orthorhombic Ba3Tb2P4S16 (Pbcn, #60)
functional: BEEF-vdW
remark: 4f levels left out
theoretical minimum direct band gap: 2.49 eV

NaInSe2 (R-3m)
functional: HSE06
theoretical minimum direct band gap: 2.14 eV

AgAsSe2 (R-3m), on the r2SCAN structure
functional: HSE06 with spin-orbit coupling
theoretical minimum direct band gap: 1.21 eV
experiment: AgAsSe2 (rocksalt (B1), Fm-3m): band gap 0.9 eV

monoclinic CASN (Cc, #9)
functional: LAK
theoretical minimum direct band gap: 4.04 eV
experiment: CaAlSiN3 (Cmc21): optical gap 5.3 eV (powder, absorption edge, approximate, diffuse reflection)

LuN (Fm-3m), on the r2SCAN structure
functional: HISS
theoretical minimum direct band gap: 2.13 eV
experiment: smallest direct gap 1.6 eV (optical interband edge)

1T-zirconium(IV) sulfide
functional: PBE
theoretical minimum direct band gap: 1.68 eV

defect pyrochlore silver antimonate
functional: HSE06, corrected for spin-orbit coupling
theoretical minimum direct band gap: 2.05 eV
experiment: optical gap 2.3 eV (at room temperature, by spectroscopic ellipsometry, on a polished pressed pellet)

orthorhombic lithium thiogermanate (Pnma, #62), on the r2SCAN structure
functional: TASK
theoretical minimum direct band gap: 3.83 eV
experiment: band gap 4.13 eV (orthorhombic)

monoclinic copper oxysulfate (C2/m, #12)
functional: HSE06
theoretical minimum direct band gap: 3.48 eV

zircon-type ZrSiO4, on the r2SCAN structure
functional: CAM-B3LYP
theoretical minimum direct band gap: 10.10 eV

trigonal BaCu2GeS4 (P3121, #152), on the r2SCAN structure
functional: an optimally tuned hybrid with spin-orbit coupling
theoretical minimum direct band gap: 2.68 eV
experiment: band gap 2.47 eV (powder)

tetragonal CsAuI3 perovskite
functional: MS2
theoretical minimum direct band gap: 0.68 eV
experiment: optical gap 1.31 eV (distorted perovskite, optical reflectivity)

1T-zirconium diselenide, on the r2SCAN+rVV10 structure
functional: LC-ωPBE
theoretical minimum direct band gap: 6.25 eV
experiment: smallest direct gap 1.61 eV

zero-dimensional perovskite Cs4PbBr6 (R-3c)
functional: revTPSS
theoretical minimum direct band gap: 4.09 eV
experiment: optical gap 3.9 eV (Pb2+ A-band transition energy)

δ-yttrium(III) sulfide (P21/m, #11), on the r2SCAN structure
functional: HISS
theoretical minimum direct band gap: 2.81 eV
experiment: band gap 2.58 eV (monoclinic)

cubic yttrium scandium aluminum garnet (Ia-3d, #230), on the r2SCAN structure
functional: G0W0 from r2SCAN
theoretical minimum direct band gap: 7.04 eV
experiment: band gap 6.0 eV (garnet, 298 K)

scheelite-type barium tungstate, on the r2SCAN structure
functional: QSGW with the vertex
theoretical minimum direct band gap: 8.17 eV

rock-salt barium sulphide (Fm-3m, #225), on the r2SCAN+rVV10 structure
functional: DD-r2SCANH with spin-orbit coupling
theoretical minimum direct band gap: 3.92 eV
experiment: smallest direct gap 3.94 eV (NaCl structure, 2 K, at X)

karrooite (MgTi2O5) (Cmcm)
functional: HSEsol
theoretical minimum direct band gap: 4.58 eV
experiment: band gap 3.4 eV (pseudobrookite)

tetragonal copper iron sulfide (I-42d, #122)
functional: HSEsol
theoretical minimum direct band gap: 1.66 eV
experiment: CuFeS2 (I-42d): smallest direct gap 0.76 eV (film, spectroscopic ellipsometry)

triclinic Na2Be4(B2O5)(BO3)2 (P1, #1)
functional: vdW-DF3-opt2
theoretical minimum direct band gap: 4.88 eV

orthorhombic germanium monosulfide, on the r2SCAN+rVV10 structure
functional: PBE0
theoretical minimum direct band gap: 2.36 eV
experiment: smallest direct gap 1.7 eV (single crystal, 20 K, photoreflectance)

bixbyite-type thulium sesquisulfide
functional: B3LYP
remark: 4f levels left out
theoretical minimum direct band gap: 3.71 eV

monoclinic thallium gallium diselenide, on the r2SCAN+rVV10 structure
functional: r2SCANh
theoretical minimum direct band gap: 2.10 eV

monoclinic Na2In2GeS6 (Cc, #9), on the r2SCAN+rVV10 structure
functional: G0W0 from r2SCAN
theoretical minimum direct band gap: 4.05 eV
experiment: band gap 3.17 eV (powder, 298 K, UV-vis diffuse reflectance)

CsSbS2 (P21/c)
functional: HSE06
theoretical minimum direct band gap: 2.77 eV

chalcopyrite cadmium tin arsenide
functional: HSE06, corrected for spin-orbit coupling
theoretical minimum direct band gap: 0.13 eV
experiment: band gap 0.26 eV (chalcopyrite, 298 K)

orthorhombic BaSn2S5 (Pccn, #56)
functional: r2SCANh
theoretical minimum direct band gap: 2.70 eV

trigonal CaMg2Bi2 (P-3m1, #164), on the r2SCAN+rVV10 structure
functional: G0W0 from r2SCAN
theoretical minimum direct band gap: 1.48 eV

orthorhombic perovskite calcium zirconium oxide
functional: HSE06+D3
theoretical minimum direct band gap: 5.74 eV

ferroelectric tin hypothiodiphosphate
functional: HSE06
remark: it relaxed far from the starting structure
theoretical minimum direct band gap: 2.99 eV

palmierite-type barium orthovanadate, on the r2SCAN structure
functional: r2SCAN0
theoretical minimum direct band gap: 6.63 eV
experiment: band gap 3.8 eV (powder, diffuse reflectance)